{"formula": "VFe₅", "sg": "Cmmm", "xc": "DFT (PBEsol)", "calculated band gap [eV]": 0.0}
{"formula": "Hf₃NbN₄", "sg": "I4/mmm", "xc": "OFR2", "calculated band gap [eV]": 0.0}
{"formula": "ordered Si₀.₅Ge₀.₁Sn₀.₄", "sg": "I4̄m2", "case": "8 GPa", "xc": "TASK", "calculated band gap [eV]": 0.6}
{"formula": "AuRh", "sg": "P6̄m2", "xc": "HISS", "calculated band gap [eV]": 0.0}
{"formula": "Sn2HfGeN4", "sg": "Cm", "case": "+1% uniaxial strain along [010]", "xc": "TASK", "calculated band gap [eV]": 2.1}
{"formula": "ordered Al₀.₂Sc₀.₄Ga₀.₄N", "sg": "R3̄m", "xc": "HSE06 hybrid DFT", "calculated band gap [eV]": 1.9}
{"formula": "As₂SnSe₅", "sg": "P1", "xc": "r2SCAN+D3(BJ)", "calculated band gap [eV]": 1.5}
{"formula": "zinc-blende boron phosphide", "case": "biaxially strained by -3.6% in the (111) plane, cell otherwise fixed", "xc": "evGW0@PBEsol", "calculated band gap [eV]": 1.7, "measured": "unstrained BP (F-43m): band gap = 2.2 eV (powder, optical spectroscopy)"}
{"formula": "ScZrRuCo", "sg": "P4mm", "case": "(100) plane strained biaxially by +2.4%", "xc": "r2SCAN meta-GGA", "calculated band gap [eV]": 0.0}
{"formula": "LiMgGaO3", "sg": "Imm2", "xc": "r2SCAN meta-GGA", "calculated band gap [eV]": 4.3}
{"formula": "Sr₃ZnGe₃Si₂", "sg": "P6̄2m", "xc": "revTPSS", "calculated band gap [eV]": 0.0}
{"formula": "KBeSb", "sg": "P6̄m2", "xc": "HSEsol", "calculated band gap [eV]": 1.2}
{"formula": "Ni₃In₂Se₂", "sg": "R3̄m", "xc": "HSE06 hybrid DFT", "calculated band gap [eV]": 0.0}
{"formula": "MoVSi", "sg": "P4/nmm", "xc": "DFT-LDA", "calculated band gap [eV]": 0.0}
{"formula": "Li₂CdI₄", "sg": "P4̄2m", "case": "biaxially strained by +2.4% in the (001) plane, cell otherwise fixed", "xc": "DFT-LDA", "calculated band gap [eV]": 2.4}
{"formula": "LaCo₂Si₂", "sg": "I4/mmm", "case": "at the lattice parameters of LaOs₂Si₂", "xc": "HSE06 hybrid DFT", "calculated band gap [eV]": 0.0}
{"formula": "Ge₆SeS₅", "sg": "Cm", "xc": "HSE06 hybrid DFT", "calculated band gap [eV]": 0.4}
{"formula": "MoNi3", "sg": "Pmmn", "xc": "optPBE-vdW", "calculated band gap [eV]": 0.0}
{"formula": "lanthanum orthoantimonate", "sg": "C2/c", "xc": "r2SCAN meta-GGA", "calculated band gap [eV]": 3.3}
{"formula": "ordered Mg₀.₂₅Cd₀.₅Zn₀.₂₅S", "sg": "P3m1", "xc": "HSE06 hybrid DFT", "calculated band gap [eV]": 2.6}
{"formula": "LaCuO₂", "sg": "P6₃/mmc", "case": "(0001) plane strained biaxially by +0.5%", "xc": "SCAN", "calculated band gap [eV]": 2.8}
{"formula": "HfTa₂Pt₂S₁₀", "sg": "C2/m", "xc": "HSE06+D3(BJ)", "calculated band gap [eV]": 0.0}
{"formula": "BaPbCdO₂Cl₂", "sg": "Cm", "case": "at the lattice parameters of SrPbCdO₂Cl₂", "xc": "DFT (PBEsol)", "calculated band gap [eV]": 2.8}
{"formula": "CoIr3Sb4Te4", "sg": "R3", "xc": "ωB97X", "calculated band gap [eV]": 5.1}
{"formula": "PbSi₄C₅", "sg": "R3m", "xc": "HISS", "calculated band gap [eV]": 1.0}
{"formula": "Zr₃TeSe₅", "sg": "P31m", "case": "at the lattice parameters of Ti₃TeSe₅", "xc": "r2SCAN meta-GGA", "calculated band gap [eV]": 0.0}
{"formula": "Ti₃Pt₃Pb₂Si", "sg": "P3m1", "xc": "r2SCAN meta-GGA", "calculated band gap [eV]": 0.8}
{"formula": "ordered In₀.₂₅Ga₀.₇₅As", "sg": "Amm2", "xc": "r2SCAN meta-GGA", "calculated band gap [eV]": 0.4, "measured": "In0.25Ga0.75As (alloy, F-43m): band gap = 1.18 eV (film, strained on GaAs, optical measurement)"}
{"formula": "ZrGeS₃Te", "sg": "P3m1", "case": "at the lattice parameters of ZrSnS₃Te", "xc": "r2SCAN meta-GGA", "calculated band gap [eV]": 0.0}
{"formula": "HfGaS", "sg": "P4/nmm", "xc": "rev-vdW-DF2", "calculated band gap [eV]": 0.0}
{"formula": "ScAlCO", "sg": "P6₃mc", "xc": "DD-PBE0", "calculated band gap [eV]": 2.0}
{"formula": "SrPdMnSi₂", "sg": "F222", "xc": "HISS", "calculated band gap [eV]": 0.0}